Simulation summary

Within GGA-PBE, trigonal Pb3Mg3Sb2WO14 in P321 (remark: doubtful) is found to have a directional harmonic mean hole mass ⟨1/m_h*⟩⁻¹ of 2.144 m_0.
Ge3C in P63mc was studied in GGA-PBE, where its average volume per atom equals 18 Å³/atom.
cubic Pd4LaGd in F-43m (+2% isotropic strain within the (001) plane) was studied in GGA-PBEsol, where its maximum local spin moment equals 6.764 μB, its energy difference ΔE with respect to the unstrained lattice equals 5.461 meV per atom and its mean in-plane stress σ_∥ (positive = tensile) equals 2.252 GPa.
Within PW91, hexagonal TiGe in P63/mmc is found to have an average volume per atom of 22 Å³/atom.
Within DFT-LDA, SiGe in I-4m2 is found to have a DOS near E_F (about ±0.2 eV) of 0.360 states/eV per atom and an avg. Fermi velocity v_F of 13.23 10⁵ m/s.
Within GFN1-xTB (tight binding), Nb2S3Se in P3m1 (-2% biaxial strain in the (0001) plane) is found to have an average volume per atom of 16 Å³/atom.
simple cubic As was studied in DFT-LDA, where its average volume per atom equals 19 Å³/atom. In experiments on As (R-3m), the volume is 21.52 Å³/atom (299 K, diffraction).
trigonal Zn3MgO4 in P3m1 (+0.5% isotropic strain within the (11-20) plane) was studied in MACE-MPA-0 (machine-learned potential), where its average volume per atom equals 12 Å³/atom.
Within PET-OMat-S (machine-learned potential), Sc2AlGaO6 in R3 is found to have an isotropic shear modulus μ (Hill approximation) of 86.38 GPa, a polycrystalline Young's modulus (Hill) of 224.8 GPa, an elastic constant C11 of 330.8 GPa, an elastic constant C12 of 157.0 GPa, an elastic constant C13 of 110.9 GPa and an elastic constant C33 of 290.7 GPa.
tetragonal HfSrO3 in P4/mbm (-0.75% [110] uniaxial strain) was studied in r²SCAN, where its average volume per atom equals 14 Å³/atom.
Mn3Co2Ni in P-3m1 was studied in PW91, where its DOS near E_F (about ±0.2 eV) equals 0.716 states/eV per atom, its spin polarisation in the vicinity of the Fermi level equals 82.66 % and its maximum local spin moment equals 3.167 μB.
tetragonal Fe2YB2 in I4/mmm (-4.5% isotropic strain within the (100) plane) was studied in GGA-PBE, where its c equals 9.007 Å, its calculated density equals 6.458 g/cm3, its average distance from each atom to its closest neighbor equals 2.136 Å, its shortest Fe–neighbor distance in the first coordination shell equals 1.967 Å, its largest Fe–ligand distance in the first coordination shell equals 2.045 Å and its lattice strain Δd/d_0 of the (100) planes equals 2.112 %. Experiment gives unstrained Fe2YB2 (CeAl2Ga2 type, I4/mmm) a = 3.546, c = 9.555 Å.
tetragonal Th3Ge2 in P4/mbm was studied in DFT-LDA, where its DOS near E_F (about ±0.2 eV) equals 0.912 states/eV per atom.
Within r²SCAN, layered perovskite Nb2Sr2O7 in Cmc21 (-1.5% isotropic strain within the (100) plane) is found to have an a-axis length of 4.000 Å, a unit-cell parameter b of 26.50 Å, a c of 5.651 Å, a calculated density of 5.246 g/cm3, an average distance from each atom to its closest neighbor of 2.011 Å and a shortest Nb–neighbor distance in the first coordination shell of 1.813 Å. Experimentally, Nb2Sr2O7 (Cmc21) has a = 3.933, b = 26.726, c = 5.683 Å (on the paper's own axes). Experimentally, unstrained Nb2Sr2O7 (Cmc21) has a density of 5.206 g/cm³ (from XRD lattice parameters).
rhombohedral HgCd4Te5 in R3m was studied in PET-MAD-S 1.6 (machine-learned potential), where its isotropic shear modulus μ (Hill approximation) equals 8.79 GPa, its polycrystalline Young's modulus (Hill) equals 24.46 GPa, its elastic constant C11 equals 53.40 GPa, its elastic constant C12 equals 31.10 GPa, its elastic constant C13 equals 27.04 GPa and its elastic constant C33 equals 58.49 GPa.
monoclinic Cd7SSe2Te4 in Cm (+0.8% isotropic strain within the (001) plane) was studied in Stillinger-Weber (force field), where its average volume per atom equals 31 Å³/atom.
Zr2Nb2MoC5 in R-3m (+1.5% biaxial strain in the (11-20) plane) was studied in GGA-PBE, where its average volume per atom equals 12 Å³/atom.
Within PET-OMAD-S (machine-learned potential), tetragonal CaLi2I4 in P-42m is found to have a bulk modulus B_0 of 10 GPa.
An atomically thin sheet of WSe2 (same cell size and shape as WS2) was studied in rev-vdW-DF2, where its CBM depth below vacuum equals 3.6 eV.
rhombohedral InNaF4 in R-3m was studied in DFT-LDA, where its average volume per atom equals 12 Å³/atom.
Within GGA-PBE, orthorhombic MoHfO4F2 in Pmmm is found to have a DOS near E_F (about ±0.2 eV) of 0.244 states/eV per atom.
TiCo2Al in P4/mmm (+2% biaxial strain in the (001) plane) was studied in GGA-PBE, where its lattice strain Δd/d_0 of the (001) planes equals -2.878 %.
Within Tersoff (force field), GeSi2 in C2/m (-4.5% biaxial strain in the (001) plane, other dimensions held) is found to have an energy difference ΔE with respect to the unstrained lattice of 65.71 meV per atom and a mean in-plane stress σ_∥ (positive = tensile) of -12.27 GPa.
Within GGA-PBE, perovskite MnRbF3 in Pm-3m is found to have a maximum local spin moment of 4.117 μB.
Within MACE-MPA-0 (machine-learned potential), tetragonal SnPbBa2O6 in P4/mmm (-1.5% [100] uniaxial strain) is found to have an energy difference ΔE with respect to the unstrained lattice of 1.829 meV per atom and a σ_uniaxial (tensile > 0) of -2.527 GPa.
Within GGA-PBE, spinel Cr2FeS4 (pressure: 2.5 GPa) (remark: doubtful: the average over energy may be far from the value at the Fermi level itself, and can even change the other way) is found to have a DOS near E_F (about ±0.4 eV) of 0.475 states/eV per atom and a spin polarisation in the vicinity of the Fermi level of 87.21 %.
Within r²SCAN, ZrSiO4 in P21 (on the lattice of ZrTiO4) is found to have a calculated minimum direct energy gap of 4.828 eV.
Within GGA-PBEsol, monoclinic Cu4ClI3 in Cm (applied [001]–[010] shear of +3.6%) is found to have an average distance from each atom to its closest neighbor of 2.444 Å, a shortest Cl–neighbor distance in the first coordination shell of 2.329 Å and a largest Cl–ligand distance in the first coordination shell of 2.421 Å.
Within SCAN, trigonal Zn2SeTe in P3m1 is found to have an average volume per atom of 25 Å³/atom.
Within r²SCAN, tetragonal Fe6GeSi in P4/mmm (+2% equibiaxial strain in (001), other strain components zero) is found to have a DOS near E_F (about ±0.2 eV) of 0.398 states/eV per atom, a spin polarisation in the vicinity of the Fermi level of 2.22 % and a maximum local spin moment of 2.743 μB.
KLaHf2O6 in Pmm2 was studied in HSE06@PBE, where its calculated minimum direct energy gap equals 5.775 eV.
sillimanite (Al2SiO5) (-1% [001] uniaxial strain) was studied in rigid-ion Morse (force field), where its energy difference ΔE with respect to the unstrained lattice equals 0.790 meV per atom and its σ_uniaxial (tensile > 0) equals -2.508 GPa.